{"compound": "hexagonal Na-Mg-Sn compound Na2MgSn", "space_group": "No. 194", "method": "GGA-PBE", "length of lattice vector a [Å]": 5.074, "lattice constant c [Å]": 10.10, "crystal density [g cm⁻³]": 2.787, "mean nearest-neighbour (NN) spacing [Å]": 3.130, "measured": "a = 5.049, c = 10.095 Å (single crystal, single-crystal X-ray diffraction)"}